DFT-HSE06 predicts that tetragonal MgNa2SnS4 [P-42m] (using the MgAg2SnS4 cell parameters) has a mean distance to the nearest neighbour of 2.441 Å and a mean distance from the Na site to its 4 nearest neighbours of 2.606 Å. DFT (LDA) predicts that a nanosheet of ZrSe2 has an ionization potential of 5.67 eV. DFT-r2SCAN predicts that cubic HfRu3C [Pm-3m] ((110) biaxial strain, ε = -1.6%) has a volume of 13.1 Å³/atom. In the lab, unstrained CdSe (P63mc) shows a volume of 28.05 Å³/atom (diffraction). mBEEF gives sphalerite-type CdSe ((110) biaxial strain, ε = +1.6%) a volume of 29.8 Å³/atom. DFT-PBEsol gives cubic UTi2 [Fd-3m] a density of states within about 0.2 eV of the Fermi level of 2.110 states/eV per atom. rVV10 predicts that monoclinic C3H9ClSi [P21/m] (+3% (100) biaxial strain, out-of-plane dimension fixed) has an energy relative to the unstrained cell of 1.043 meV/atom and a mean in-plane stress, positive in tension of 0.461 GPa. DFT-PBEsol predicts that tetragonal Lu2AsO2 [I4/mmm] has a bulk modulus of 86 GPa. LAK predicts that Z-phase TaCrN has a density of states within about 0.2 eV of the Fermi level of 0.352 states/eV per atom. DFT-HSE06 gives rhombohedral Pd3Cu2In2 [R-3m] (+1% (0001) biaxial strain, out-of-plane dimension fixed) a theoretical band gap of 0.00 eV. PET-OMat-S (machine-learned potential) predicts that hexagonal Ir7Pd2 [P-62m] has a bulk modulus of 286 GPa. DFT-PBEsol gives orthorhombic La4PdAg3 [Pmm2] ((001) biaxial strain, ε = +1.5%) a theoretical band gap of 0.00 eV. DFT-HSE06 predicts that monoclinic Au2CdSiS3Te [Cm] has a theoretical smallest direct gap of 1.357 eV and a hole mass (harmonic mean over directions) of 0.427 m_e. DFT-r2SCAN gives orthorhombic KTlCdHfS4 [I222] a formation energy of -1.21 eV/atom. PET-OMat-S (machine-learned potential) gives trigonal ZrNb2Si2C5 [P3m1] (P3m1 ordered phase, 40% dissimilar pairs) a volume of 13.3 Å³/atom. DFT-PBEsol predicts that orthorhombic InB3AsSb3 [Amm2] has a volume of 20.5 Å³/atom. GW (G0W0@r²SCAN) gives a nanosheet of GeBiSbTe4 a theoretical smallest direct gap of 0.951 eV. WC gives SnSe [F-43m] (remark: doubtful: it includes the strain energy of another functional's geometry) an energy relative to the I4/mmm structure of 282.7 meV/atom. DFT-PBEsol predicts that tetragonal La2TiZnAs2O2 [P-4m2] (+0.75% uniaxial strain parallel to [100]) has a volume of 18.6 Å³/atom. DFT-PBEsol predicts that cubic HfTiF6 [Fm-3m] has a magnetic moment of 0.25 μB/atom. DFT-PBEsol gives hexagonal TlCuO2 [P63/mmc] a density of states within about 0.2 eV of the Fermi level of 0.678 states/eV per atom. DFT-HSE06 predicts that rhombohedral Au2CuGe4 [R-3m] has a density of states within about 0.2 eV of the Fermi level of 0.359 states/eV per atom. DFT-PBEsol gives Co2Pd2Ni3 [Cm] (+1.5% shear strain between [010] and [100]) a magnetic moment of 0.90 μB/atom. DFT (LDA) gives famatinite-type In3GaAs4 (+3% uniaxial strain parallel to [001]) a volume of 26.1 Å³/atom. AM05 predicts that Co3PdNi4 [C2/m] (+2% biaxial strain in the (100) plane) has a magnetic moment of 1.01 μB/atom. DD-RSH-CAM predicts that triclinic C14H8Fe2N6O4S4 [P-1] (pressurized to 6 GPa) has a magnetic moment of 0.05 μB/atom. DFT-r2SCAN gives orthorhombic TaPtSi [Pnma] ((001) biaxial strain, ε = -0.75%) a density of states within about 0.4 eV of the Fermi level of 0.481 states/eV per atom, an energy relative to the unstrained cell of 1.813 meV/atom and a mean in-plane stress, positive in tension of -2.644 GPa. WC predicts that Al3Te2Se2 [C2/m] (+1.5% biaxial strain in the (100) plane, other dimensions held) has a density of states within about 0.2 eV of the Fermi level of 0.225 states/eV per atom, an energy relative to the unstrained cell of 4.211 meV/atom and a mean in-plane stress, positive in tension of 1.792 GPa. As measured, CuO (C2/c) has a volume of 10.13 Å³/atom (diffraction). DFT-PBEsol predicts that CuO [Fm-3m] has a volume of 9.1 Å³/atom. DFT-HSE06 gives monoclinic Y4PdO7 [C2/m] a theoretical smallest direct gap of 2.934 eV. SevenNet-l3i5 (machine-learned potential) gives tetragonal MgInSnBi [P4mm] an elastic constant C44 of 4.62 GPa, a Poisson's ratio (Hill average) of 0.455, a longitudinal speed of sound in a polycrystal of 2.599 km/s, a transverse speed of sound in a polycrystal of 0.749 km/s and an elastic Debye temperature of 84.35 K. DFT-HSE06 predicts that perovskite ZnGeO3 [Pnma] has a theoretical band gap of 3.91 eV. HSE06@PBE gives monoclinic Cd5ZnS5Se [Cm] a theoretical band gap of 1.93 eV.